compound, symmetry, system, theory, remark, result, measured
CaYS2, P63/mmc, -, r2SCAN+D3(BJ)-ATM, -, volume 22 Å³ per atom, -
Sr5MgIn4, "P4/mmm, tetragonal", "(1 1 0) slab, 5.7-Å-thick slab", HSE12s, -, work function 2.7 eV, -
AgBiSF2, "Cmcm, orthorhombic", "antimony-for-sulfur substitution, 1 of 6 replaced", DFT (PBEsol), -, net spin moment of the cell 1 μB; largest spin moment on one atom 0.251 μB, -
GdBiSO2, "Cm, monoclinic", -, r2SCAN meta-GGA, -, theoretical band gap 2.0 eV, -
NbWMo3, "I4mm, tetragonal", "(1 1 0) slab, 6.7-Å-thick slab", DFT (PBEsol), -, work function 4.7 eV, -
GaAsS3Se, "P1, triclinic", "neutral arsenic-site vacancy, supercell of 36 atoms", MGGAC, -, net spin moment of the cell 1.007 μB; largest spin moment on one atom 0.270 μB, -
K2MgCoH6, "P-3, trigonal", "neutral hydrogen-site vacancy, supercell of 30 atoms", DFT-LDA, -, density of states within about 0.4 eV of the Fermi level 0.203 states/eV per atom, -
Pt4Cu5, "I4/mmm, tetragonal", "(1 0 0) slab, 7.9-Å-thick slab", r2SCAN meta-GGA, -, work function 4.9 eV, -
Al5InGa2Te2Se6, "Pm, monoclinic", -, r2SCAN+D3(BJ), doubtful: it includes the strain energy of another functional's geometry, energy of mixing from In3GaTeSe3 and Al3GaTeSe3 in the R3m structure -2.682 meV/atom, -
Cs2ReFBr5, I4mm, "(100) surface, 11.2 Å film", r2SCAN+D3(BJ), not the ground state, electron affinity 4.4 eV, -
PdNiCu2, "R-3m, rhombohedral", "(11-20) slab, 7.8-Å-thick slab", HSEsol, doubtful, work function 4.5 eV, -
SnTiNb2S8, "C2, monoclinic", -, DFT-LDA, -, density of states within about 0.4 eV of the Fermi level 0.447 states/eV per atom, -
PtTe, R-3m, "Mg substituting for Pt, 3.85% Mg", TASK, "doubtful: the k-mesh, or the interpolation on it, may be too coarse", density of states within about 0.4 eV of the Fermi level 0.416 states/eV per atom, -
HfRu2FeC, P2/m, "Nb substituting for Hf, 1 in 6", DFT-LDA, doubtful: it includes the strain energy of another functional's geometry, substitution energy 1.2 eV, -
VO, "P4/nmm, tetragonal", "(1 0 0) slab, 4.2-Å-thick slab", DFT-LDA, -, density of states within about 0.2 eV of the Fermi level 1.063 states/eV per atom, -
Sc2Au3Ag, "P4mm, tetragonal", "(1 1 0) slab, 5.0-Å-thick slab", DFT (PBEsol), -, surface energy 1.2 J/m², -
ScTe4, "P4/mcc, tetragonal", "(1 0 1) slab, 9.7-Å-thick slab", PET-MAD-S 1.6 (machine-learned potential), -, surface energy 0.2 J/m², -
SrMg2H6, "P-31m, trigonal", "calcium-for-magnesium substitution, 1 of 6 replaced", MVS, -, theoretical widest gap near the Fermi level 3.603 eV; theoretical gap between filled and empty levels 3.603 eV, -
Mo3Al2C, P4132, "Cr substituting for Mo, 1 in 12", r2SCAN meta-GGA, doubtful: it includes the strain energy of another functional's geometry, substitution energy 0.1 eV, -
MnAl, "Pm-3m, cubic", "molybdenum-for-manganese substitution, 1 of 16 replaced", r2SCAN meta-GGA, -, density of states within about 0.4 eV of the Fermi level 0.517 states/eV per atom; spin polarisation near the Fermi level -41.85 %; net spin moment of the cell 50.37 μB; largest spin moment on one atom 3.478 μB, -
Zn3N2, "Ia-3, cubic", "germanium-for-nitrogen substitution (site 1 of 2), 1 of 16 replaced", r2SCAN50, -, theoretical widest gap near the Fermi level 2.979 eV; theoretical gap between filled and empty levels 2.979 eV; net spin moment of the cell 1 μB; largest spin moment on one atom 0.288 μB, "Zn3N2 (cubic anti-bixbyite, Ia-3): optical gap = 1.35 eV (film, optical transmittance and reflectance)"
VCo3, Pm-3m, "Al substituting for V, 1 in 8", r2SCAN meta-GGA, -, density of states within about 0.4 eV of the Fermi level 0.866 states/eV per atom, -
MgSe, "P42/mnm, tetragonal", "bismuth-for-selenium substitution, 1 of 16 replaced", MVS, -, theoretical gap between filled and empty levels 1.215 eV, -
Ti3Ni5, "Amm2, orthorhombic", -, MEAM (force field), -, bulk modulus 139 GPa, -